Simulation summary

FeGa (Pm-3m) / PBEsol / density of states within about 0.4 eV of the Fermi level: 1.111 states/eV per atom / spin polarisation near the Fermi level: -59.21 % / largest spin moment on one atom: 0.713 μB
wurtzite cadmium monosulfide(11-20) surface (P6_3mc), 6.2 Å thick / HSE06@PBE / ionization energy: 6.74 eV; vs experiment: CdS (P63mc): ionisation energy = 7.21 eV
BAl2P2As(100) surface (Imm2), 3.7 Å thick / PBEsol / ionization energy: 5.78 eV
CdHgSeTe (R3m), (11-20) surface, 6.7 Å film / PBEsol / electron affinity: 4.12 eV
W2GeSi3 (Amm2), (010) surface, 9.1 Å film / LDA (remark: doubtful) / density of states within about 0.2 eV of the Fermi level: 0.495 states/eV per atom
TaNbO5 (P21/m), (010) surface, 5.7 Å film / PBE / computed band gap: 2.17 eV
Ti5Al2C3 (R-3m), Mg substituting for Ti (site 1 of 3), 1 in 20 / r²SCAN (remark: doubtful: it includes the strain energy of another functional's geometry) / substitution energy: 3.53 eV
AlCu (R-3m), (11-20) surface, 4.1 Å film / PET-OMAD-S (machine-learned potential) / surface energy: 1.49 J/m2
ordered SnS1.5Se0.5 (Pmn2_1), freestanding sheet, 2 monolayers / revPBE+D3 / computed band gap: 1.05 eV
V2MnFe (P4/mmm), point defect v_Mn (q = 0), 32 atoms/cell / r²SCAN (remark: doubtful) / density of states within about 0.4 eV of the Fermi level: 0.753 states/eV per atom / spin polarisation near the Fermi level: 15.88 % / net spin moment of the cell: 4.583 μB / largest spin moment on one atom: 1.825 μB
InGaS3 (R3c) / PBE / volume: 20.8 Å³/atom
WCrSi4(100) surface (C2/m), 15.3 Å thick / rev-vdW-DF2 (remark: doubtful) / computed band gap: 0.00 eV
SrPtGe3 (I4mm) / PBEsol / lattice constant a: 4.486 Å / lattice constant c: 10.08 Å; vs experiment: a = 4.486, c = 10.136 Å (X-ray powder diffraction)
Na2HF (P4/mmm), (110) surface, 9.4 Å film / PBEsol+D3(BJ) / computed band gap: 3.68 eV
lithium manganese(II) phosphate(100) surface (I-4), 9.7 Å thick / PET-OMat-S (machine-learned potential) / surface energy: 0.60 J/m2
WSeTe (P-6m2), point defect W_Te (q = 0), -0.5% biaxial (0001) strain, 24-atom supercell, elemental reference states / LDA (remark: doubtful: it includes the strain energy of another functional's geometry) / formation energy: 4.43 eV
ordered Sn0.25Ge0.75Se (P2_1/m), freestanding sheet, 2 monolayers / r2SCAN+rVV10 / computed smallest direct gap: 1.307 eV
InBNSb (P3m1), point defect Si_B, 1 out of 9 / TPSS / density of states within about 0.4 eV of the Fermi level: 0.167 states/eV per atom
HfTiO4 (C2/m), (100) surface, 12.2 Å film / MACE-MPA-0 (machine-learned potential) / surface energy: 1.46 J/m2
Cs4HgCdTe2 (R-3m), under -2% of biaxial strain in the (0001) plane ({111} on the underlying cubic axes) / HSE06 / computed widest gap near the Fermi level: 2.269 eV / computed gap between filled and empty levels: 2.269 eV
NaAg2 (P6/mmm), point defect Cu_Ag, 1 out of 18 / PBEsol / density of states within about 0.4 eV of the Fermi level: 0.268 states/eV per atom
ordered Hf0.5Zr0.5Se2 (C2/m), freestanding sheet, 1 ML / HSE06@PBE / computed smallest direct gap: 1.410 eV
4H-germanium(0001) surface, slab thickness 13.1 Å, H-passivated / PBEsol / surface energy relative to the bulk and H2 molecules: 0.294 J/m²
lead zirconate titanate 50/50 (P4/mmm) / SevenNet-l3i5 (machine-learned potential) / volume: 13.7 Å³/atom